r²SCAN+rVV10 predicts that FeNb2S4 in Cc has an atomic volume of 17 Å^3/atom.
r²SCAN linear response, mean field gives Ba3Re2O7 in I4/mmm a linear-response MFA antiferromagnetic transition temperature T_N of 1353 K.
r²SCAN+rVV10 gives HgBr in I4/mmm a mass density of 7.80 g/cm^3, an energy relative to the most stable decomposition products of -61 meV per atom and an atomization energy per atom of 1.60 eV per atom. Measurements on it find a density of 7.51 g/cm³.
r²SCAN+rVV10 gives RbRa2SbBr2 in P6_3/mmc a mass density of 5.08 g/cm^3, an energy relative to the most stable decomposition products of 46 meV per atom and an atomization energy per atom of 3.41 eV per atom.
derived from G0W0 with the Wannier-Mott model (from r²SCAN) predicts that anti-Ruddlesden-Popper Sr4P2O in I4/mmm has a theoretical absolute difference between the optical band gap and 3.9 eV of 1.54 eV.
r²SCAN gives cubic perovskite SrSiO3 a mass density of 5.55 g/cm^3 and an atomization energy per atom of 5.99 eV per atom. Experimentally, SrSiO3 (monoclinic, C2/c) has a density of 3.65 g/cm³.
GGA-PBE gives BiVO4 in C2 an atomic volume of 33 Å^3/atom. In experiments on BiVO4 (Pbcn), the volume is 13.51 Å³/atom (diffraction).
r²SCAN+rVV10 predicts that PbBi2O6 in P-31m has a magnetization M of 0.0 Bohr magnetons per atom.
r²SCAN gives Li2BeGe in F-43m a mass density of 3.25 g/cm^3, an energy relative to the most stable decomposition products of 56 meV per atom and an atomization energy per atom of 2.95 eV per atom.
r²SCAN+U predicts that Na2LiCrF6 in P2_1/c (remark: the magnetic order is undecided) has a site magnetic moment (max.) of 2.40 Bohr magnetons, a saturation magnetisation μ_0M_s of 0.32 T and an E(lowest non-FM order) − E(FM) of 0.1 meV per magnetic atom.
r²SCAN gives CrFeBe4 in F-43m (NM calculation) a G-modulus of 170 GPa and a Young's modulus of elasticity of 395 GPa.
r²SCAN+rVV10 gives PaOF3 in Pnma an enthalpy of formation of -3.9 eV per atom.
r²SCAN+rVV10 gives Lu2CSe in R-3m a theoretical energy gap of 0.0 eV.
r²SCAN gives KCuO2 in Cmcm (NM calculation) an atomic volume of 17 Å^3/atom. Measurements on KCuO2 (Cmcm) find a volume of 17.39 Å³/atom (diffraction).
GGA-PBEsol predicts that NaLi2AlH6 in P-3 has an enthalpy of formation of -0.3 eV per atom.
r²SCAN+rVV10 gives BiF3 in R-3c an enthalpy of formation of -2.5 eV per atom. In experiments on BiF3 (phase not stated), the formation enthalpy is -217.6 kcal/mol, or -2.359 eV/atom (298 K).
DD-r²SCANH with spin-orbit coupling gives Sn5O6 in P2_1/c a theoretical energy gap of 2.6 eV.
r²SCAN gives LiPbBr3 in R3c an enthalpy of formation of -1.3 eV per atom.
r²SCAN predicts that YCoSi2 in Cmcm has an atomic volume of 16 Å^3/atom.
r²SCAN predicts that L21 Pd2ZrSn has a magnetization M of 0.0 Bohr magnetons per atom.
r²SCAN+U gives BaMnO2 in Cmce a mass density of 5.59 g/cm^3 and an energy relative to the most stable decomposition products of 26 meV per atom.
r²SCAN+rVV10 predicts that LiH6AsO6 in P1 has an enthalpy of formation of -1.3 eV per atom.
r²SCAN predicts that Ba2BeH6 in I-42m has an enthalpy of formation of -0.4 eV per atom.
GGA-PBE gives Zr2Re3Os in P63/mmc an incompressibility of 255 GPa.